When hexagonal BeIrLu (P-6m2) is calculated with r2SCAN, the formation energy per atom is -0.72 eV per atom.
We ran r2SCANh on tetragonal Ga2ZnGeN4 (P-42m) and found that its formation energy per atom is -0.48 eV per atom.
When NaNbN2 (R-3m) is calculated with r2SCAN, the formation energy per atom is -0.99 eV per atom.
When NaPd2O4 (Pm) is calculated with r2SCAN, the formation energy per atom is -0.81 eV per atom.
We ran r2SCAN on NaHfON (P21/m) and found that its formation energy per atom is -2.21 eV per atom.
When LaFe2Ge2 (I4/mmm) is calculated with r2SCAN, the formation energy per atom is -0.44 eV per atom.
We ran r2SCAN on hexagonal Al3Ni2U (P6/mmm) and found that its formation energy per atom is -0.53 eV per atom.
We ran r2SCAN+U on orthorhombic bismuth chromite (BiCrO3) (Cmcm) and found that its formation energy per atom is -1.80 eV per atom.
When tetragonal Sn3Ni2Sr12 (I4/mmm) is calculated with r2SCAN, the formation energy per atom is -0.31 eV per atom.
We ran r2SCAN on tetragonal Be2NCl (I-42d) and found that its formation energy per atom is -1.22 eV per atom.
Experiment gives LuOCl (R-3m) a formation enthalpy of -981 kJ/mol (powder, 298 K, oxide melt drop solution calorimetry). When rhombohedral lutetium oxychloride (LuOCl) (R-3m) is calculated with HSE06, the formation energy per atom is -3.22 eV per atom.
Measurements on GaPt3 (Pm-3m) find a formation enthalpy of -165 kJ/mol (powder, direct synthesis calorimetry at 1373 K). When orthorhombic GaPt3 (Cmcm) is calculated with r2SCAN, the formation energy per atom is -0.39 eV per atom.
In experiments on CsBr (Pm-3m), the formation enthalpy is -405.8 kJ/mol (298 K). We ran r2SCAN on rock-salt cesium bromide (Fm-3m) and found that its formation energy per atom is -2.02 eV per atom.
When V2CrBC2 (Cmcm) is calculated with r2SCAN, the formation energy per atom is -0.46 eV per atom.
We ran r2SCAN on Li2Sr2BN3 (P-6m2) and found that its formation energy per atom is -0.84 eV per atom.
When cubic IrBiSe (P213) (ISPIN = 1) is calculated with r2SCAN, the formation energy per atom is -0.32 eV per atom.
We ran PBE on tetragonal Sr3Ge2O7 (I4/mmm) and found that its formation energy per atom is -2.30 eV per atom.
We ran r2SCAN on tetragonal BeB2S4 (I-4) and found that its formation energy per atom is -0.67 eV per atom.
We ran r2SCAN+U on monoclinic MnZnCs2O4 (Pc) and found that its formation energy per atom is -1.69 eV per atom.
Measurements on Ag2S (acanthite, P21/c) find a formation enthalpy of -32 kJ/mol (298.15 K). When Ag2S (Cmcm) is calculated with HSEsol, the formation energy per atom is -0.12 eV per atom.
When RbBF4 (Pnma) is measured, the formation enthalpy is -1880 kJ/mol. When rhombohedral rubidium tetrafluoroborate (RbBF4) (R3m) is calculated with r2SCAN, the formation energy per atom is -3.23 eV per atom.
When LiSiB (F-43m) is calculated with r2SCAN, the formation energy per atom is -0.18 eV per atom.
We ran r2SCAN+rVV10 on orthorhombic SnSrTl2S4 (P21212) and found that its formation energy per atom is -0.99 eV per atom.
When cubic Ga4Cu3Ni9 (Pm-3m) is calculated with r2SCAN, the formation energy per atom is -0.24 eV per atom.
When monoclinic CH3B3O3 (C2) is calculated with PBE, the formation energy per atom is -1.21 eV per atom.
When Mg2Rh3Bi (P-3m1) is calculated with r2SCAN, the formation energy per atom is -0.43 eV per atom.
We ran r2SCAN+rVV10 on LiVO3 (C2/c) and found that its formation energy per atom is -2.49 eV per atom.
We ran r2SCAN+rVV10 on monoclinic ReBaO3Cl3 (Cc) and found that its formation energy per atom is -2.03 eV per atom.
When LiMg2AlTe4 (I-4) is calculated with HSEsol, the formation energy per atom is -0.92 eV per atom.
We ran r2SCAN on ZnSi2S5 (C222) and found that its formation energy per atom is -0.79 eV per atom.
When tetragonal Ag3TaBa2P4 (P42/nnm) is calculated with r2SCAN, the formation energy per atom is -0.76 eV per atom.
When rhombohedral Zr3Te3S2 (R-3m) is calculated with r2SCAN, the formation energy per atom is -1.36 eV per atom.